Simulation summary

Q: What does HSEsol give for MgCdBr4 (R-3m)?
A: The calculated electronic band gap is 4.47 eV.

Task: estimate the hybrid DFT (HSE06) result for LuBiO₄ (lutetium bismuth oxide) (P4/nbm).
Answer: calculated electronic band gap 2.33 eV

Task: estimate the hybrid DFT (HSE06) result for MgHgTe₂ (magnesium mercury telluride) (I4̄2d).
Answer: calculated electronic band gap 1.61 eV

Q: What does hybrid DFT (HSE06) give for chalcopyrite LiGaTe₂?
A: The calculated electronic band gap is 2.52 eV.
In experiments on it, the band gap is 2.31 eV (chalcopyrite).

Task: estimate the hybrid DFT (HSE06) result for KAgTe (P4/nmm).
Answer: calculated electronic band gap 1.67 eV

Q: What does hybrid DFT (HSE06) give for CaZn₂P₂ (calcium zinc phosphide) (P3̄m1)?
A: The calculated electronic band gap is 1.52 eV.

Q: What does DFT (r2SCAN) give for HfSnO₄ (hafnium tin oxide) (Cmmm)?
A: The calculated electronic band gap is 3.05 eV.

Task: estimate the r²SCANh result for the Ti-Sn compound Ti₂Sn (P6̄2m).
Answer: calculated electronic band gap 0.00 eV

Task: estimate the hybrid DFT (HSE06) result for AuSc₁₆Mo₇O₄₈ (gold scandium molybdenum oxide) (Fmmm).
Answer: calculated electronic band gap 0.00 eV

Q: What does hybrid DFT (HSE06) give for MgMnB₂O₅ (P1̄)?
A: The calculated electronic band gap is 5.06 eV.

Q: What does hybrid DFT (HSE06) give for K2Hf(BO3)2 (R-3m)?
A: The calculated electronic band gap is 5.81 eV.

Task: estimate the r²SCANh result for Ca16TiGe15N32 (I-4).
Answer: calculated electronic band gap 4.18 eV

Q: What does r²SCAN0 give for KSr₂₃Zr₄O₃₂ (potassium strontium zirconium oxide) (Cmmm)?
A: The calculated electronic band gap is 0.00 eV.

Task: estimate the an optimally tuned hybrid with spin-orbit coupling result for AgCu2AsS4 (Pmn21).
Answer: calculated electronic band gap 1.29 eV

Q: What does hybrid DFT (HSE06) give for Tl₅Nb₂S₄Br₉ (Immm)?
A: The calculated electronic band gap is 2.60 eV.

Q: What does hybrid DFT (HSE06) give for SrAg₂SnS₄ (strontium silver tin sulfide) (I222)?
A: The calculated electronic band gap is 1.15 eV.

Q: What does r²SCANh give for PbMg₁₇Zn₁₈Se₁₈S₁₈ (P3m1)?
A: The calculated electronic band gap is 2.50 eV.

Task: estimate the DD-r²SCANH with spin-orbit coupling result for SrZrSe3 (Pnma).
Answer: calculated electronic band gap 0.93 eV

Task: estimate the DFT (r2SCAN) result for the U-Ti-Sn compound U₃TiSn₅ (P6₃/mcm).
Answer: calculated electronic band gap 0.00 eV

Task: estimate the G0W0 with spin-orbit coupling result for MgZn₃S₄ (magnesium zinc sulfide) (P4̄3m).
Answer: calculated electronic band gap 4.01 eV
Experiment gives Zn0.75Mg0.25S (alloy, P63mc) a band gap of 3.95 eV (film, 300 K, optical transmission).

Q: What does DFT (r2SCAN) give for HoNiSb2 (P4/nmm) (remark: 4f levels left out)?
A: The calculated electronic band gap is 0.00 eV.

Q: What does DFT (r2SCAN) give for Ag₂PbO₂ (silver lead oxide) (C2/c)?
A: The calculated electronic band gap is 1.58 eV.

Q: What does hybrid DFT (HSE06) give for Al₄SnO₇ (aluminum tin oxide) (Pmn2₁)?
A: The calculated electronic band gap is 4.67 eV.

Task: estimate the DFT-LDA result for Pd₅Al₂Si (palladium aluminum silicide) (Pbam).
Answer: calculated electronic band gap 0.00 eV

Task: estimate the DFT (r2SCAN) result for the Pr-Cu-Ga compound PrCuGa₂ (Cmcm) (remark: 4f levels left out).
Answer: calculated electronic band gap 0.00 eV

Task: estimate the HSEsol result for chalcopyrite AgGaSe₂.
Answer: calculated electronic band gap 1.35 eV
When it is measured, the band gap is 1.8 eV (powder, optical band gap).

Q: What does G0W0 with spin-orbit coupling give for AgIn₅Te₈ (silver indium telluride) (P4̄2m)?
A: The calculated electronic band gap is 1.08 eV.
Experimentally, it has a band gap of 1.11 eV (optical).

Task: estimate the r²SCAN+rVV10 result for the La-Pt compound LaPt (Cmcm).
Answer: calculated electronic band gap 0.00 eV
As measured, it has a band gap of 0 eV (a metal, no gap).

Task: estimate the DFT (r2SCAN) result for the Y-Pd-In compound Y₃Pd₂In₃ (P6̄2m).
Answer: calculated electronic band gap 0.00 eV

Task: estimate the hybrid DFT (HSE06) result for Be₂SnSiAs₄ (I4̄).
Answer: calculated electronic band gap 1.31 eV

Q: What does DD-r²SCANH with spin-orbit coupling give for Ga₃SiCN₃ (Pm)?
A: The calculated electronic band gap is 4.32 eV.

Q: What does DD-r²SCANH with spin-orbit coupling give for NaAlTe₂ (sodium aluminum telluride) (I4/mcm)?
A: The calculated electronic band gap is 2.43 eV.